Q: What does PET-OMAD-S+D3(BJ) (machine-learned potential) give for CaIn2S4 [R3m]?
A: The volume is 24.5 Å³ per atom.
In the lab, CaIn2S4 (Fd-3m) shows a volume of 22.33 Å³/atom (diffraction).

Q: What does HSE06 give for TiW6Al [No. 166]?
A: The volume is 15.6 Å³ per atom.

Task: estimate the PET-OMat-S (machine-learned potential) result for Cs2SnIClBr2 [No. 6].
Answer: volume 49.4 Å³ per atom

Q: What does r2SCAN give for L12 Ni3Sn (under uniaxial strain of -1.2% in the [001] direction)?
A: The volume is 12.5 Å³ per atom.
Measurements on unstrained Ni3Sn (Pm-3m) find a volume of 13.03 Å³/atom (diffraction).

Task: estimate the r2SCAN result for Sr5S4Se [No. 12].
Answer: volume 28.3 Å³ per atom

Task: estimate the MACE-MPA-0 (machine-learned potential) result for CrNi2 [No. 62].
Answer: volume 11.1 Å³ per atom

Q: What does HSE06 give for NaCdF3 [No. 161] (under uniaxial strain of -2% in the [11-20] direction)?
A: The volume is 14.6 Å³ per atom.

Task: estimate the rVV10 result for C18H12N2S2 [No. 2].
Answer: volume 10.4 Å³ per atom

Task: estimate the r2SCAN result for Eu2Zn2SiGe [No. 187].
Answer: volume 22.2 Å³ per atom

Q: What does r2SCAN+D4 give for C4O2Se4 [No. 14] (-0.75% biaxial strain parallel to (010))?
A: The volume is 18.9 Å³ per atom.

Q: What does SevenNet-l3i5+D3(BJ) (machine-learned potential) give for Ga5Al3Te3Se5 [No. 156] (under 0.5 GPa)?
A: The volume is 26.7 Å³ per atom.

Q: What does PET-OMat-S (machine-learned potential) give for PtSn4 [No. 68] (under uniaxial strain of +1% in the [100] direction)?
A: The volume is 24.9 Å³ per atom.
In experiments on unstrained PtSn4 (Ccce), the volume is 23.39 Å³/atom (diffraction).

Q: What does LDA give for BaPdZn3 [No. 221]?
A: The volume is 21.5 Å³ per atom.

Q: What does HSE06 give for Ir7RhNi2 [P3m1] (+3% uniaxial strain along [0001])?
A: The volume is 13.6 Å³ per atom.

Task: estimate the r2SCAN result for SnGe3O8 [No. 12] (under uniaxial strain of -2% in the [100] direction).
Answer: volume 9.9 Å³ per atom

Q: What does SevenNet-0+D3(BJ) (machine-learned potential) give for SrCaAg2O4 [C2/c]?
A: The volume is 14.3 Å³ per atom.

Task: estimate the PBEsol result for In2SbAs [P-6m2] (at 3 GPa).
Answer: volume 24.2 Å³ per atom

Q: What does PBEsol give for Sn2CdS3 [No. 139] (I4/mmm atomic arrangement)?
A: The volume is 22.6 Å³ per atom.

Q: What does PBEsol give for CaVCrB6 [No. 44] (+1.6% biaxial strain parallel to (001))?
A: The volume is 9.5 Å³ per atom.

Q: What does PBEsol give for Ti2Rh [No. 139] (under 5 GPa)?
A: The volume is 14.5 Å³ per atom.

Q: What does r2SCAN give for RbCrSe2O8 [P-3]?
A: The volume is 15.2 Å³ per atom.

Task: estimate the r2SCAN result for C15 HfNi2.
Answer: volume 13.4 Å³ per atom
When it is measured, the volume is 13.72 Å³/atom (diffraction).

Task: estimate the PET-OMat-S (machine-learned potential) result for La2Pt4GaAl3 [No. 115].
Answer: volume 19.8 Å³ per atom

Task: estimate the r2SCAN result for Cu3AlTe4 [No. 121].
Answer: volume 26.2 Å³ per atom